Computed values

TPSS gives AlCo3Hf2 (R-3m, #166) (remark: doubtful: it includes the strain energy of another functional's geometry) a formation energy of -0.47 eV per atom. r2SCAN meta-GGA predicts that Ta6C5 (C2/m, #12) (-1% isotropic strain within the (001) plane) has a density of states within about 0.4 eV of the Fermi level of 0.304 states/eV per atom, an energy relative to the unstrained cell of 4.017 meV/atom and a mean in-plane stress, positive in tension of -5.559 GPa. PET-OMAD-S (machine-learned potential) predicts that Al2CuW (P4/mmm, #123) has an elastic constant C44 of 108.6 GPa, a Poisson's ratio (Hill average) of 0.285, a longitudinal speed of sound in a polycrystal of 5.391 km/s, a transverse speed of sound in a polycrystal of 2.958 km/s and an elastic Debye temperature of 408.8 K. HISS+SOC gives Cu2MgSiS3Se (Cm, #8) a volume of 19.5 Å³ per atom. r²SCAN-L predicts that WRuPtNi (Pmmm) has a density of states within about 0.4 eV of the Fermi level of 0.854 states/eV per atom. GGA-PBEsol predicts that ZnMoTiHf (F-43m, #216) (remark: without LO-TO splitting) has a highest zone-center phonon of 218 cm⁻¹. GGA-PBEsol gives InAlGaB2N5 (Cm, #8) a static dielectric constant of 14.1. WC gives β-silicon carbide (-0.5% isotropic strain within the (111) plane) a computed band gap of 1.24 eV. Experiment gives unstrained SiC (β (cubic, diamond-type), F-43m) a band gap of 2.2 eV. r²SCAN+rVV10 predicts that AgTi4 (I4/mmm) has a computed band gap of 0.00 eV. GGA-PBEsol predicts that In2AsBi (I-42d) has a shear modulus (Hill average) of 19.57 GPa, a Young's modulus (Hill average) of 51.19 GPa, an elastic constant C11 of 61.74 GPa, an elastic constant C12 of 35.49 GPa, an elastic constant C13 of 35.98 GPa and an elastic constant C33 of 60.69 GPa. r²SCAN0 predicts that AgCuIn2Se2Te2 (C2) has a volume of 28.9 Å³ per atom. PET-OMAD-S (machine-learned potential) predicts that Al3GaAs2PSb (Pm, #6) (-1% isotropic strain within the (001) plane) has an energy relative to the unstrained cell of 1.999 meV/atom and a mean in-plane stress, positive in tension of -1.377 GPa. r²SCANh predicts that AlTe (aluminum monotelluride) (R-3m, #166) (-1.5% isotropic strain within the (0001) plane) has a computed smallest direct gap of 2.917 eV. r2SCAN meta-GGA gives Sc4BSe3 (Cmmm, #65) a volume of 19.2 Å³ per atom. r2SCAN meta-GGA gives OsAsSb (Pmn2_1, #31) a lattice constant a of 3.147 Å, a lattice constant b of 5.694 Å, a lattice constant c of 6.469 Å, a density of 11.08 g/cm³ and a mean distance to the nearest neighbour of 2.530 Å. GGA-PBEsol gives Zn2MgCaSr2N4 (Amm2, #38) a formation energy of -0.52 eV per atom. GGA-PBEsol predicts that Mo2Co3Ni (P-6m2) (remark: doubtful) has a volume of 12.1 Å³ per atom. r²SCAN+D3(BJ) predicts that Mo3WS8 (P-6m2, #187) (shear strain of +2.25% between the [1-100] and [0001] directions) has a lowest optical phonon at the zone centre (negative if imaginary) of 17.14 cm⁻¹. vdW-DF-C09 gives BiBaNa (F-43m, #216) a volume of 41.6 Å³ per atom. As measured, BiBaNa (P-62m) has a volume of 36.16 Å³/atom (diffraction). r2SCAN meta-GGA predicts that TiS (P63/mmc) (-1.2% uniaxial strain along [1-100]) has a lowest optical phonon at the zone centre (negative if imaginary) of 243.5 cm⁻¹. r2SCAN meta-GGA predicts that AgAlO2 (silver aluminate) (I-42d, #122) has a volume of 12.7 Å³ per atom. Experiment gives AgAlO2 (P63/mmc) a volume of 11.09 Å³/atom (diffraction). PET-OMat-S (machine-learned potential) gives AlGa2Mo (I4/mmm, #139) a volume of 15.3 Å³ per atom. GGA-PBEsol gives VCa2O4 (I4/mmm, #139) (lattice fixed to that of Sr2VO4) a density of states within about 0.2 eV of the Fermi level of 0.320 states/eV per atom, a spin polarisation near the Fermi level of 85.06 % and a largest spin moment on one atom of 0.661 μB. MS2 gives PdRhY2 (Fm-3m, #225) a formation energy of -0.80 eV per atom.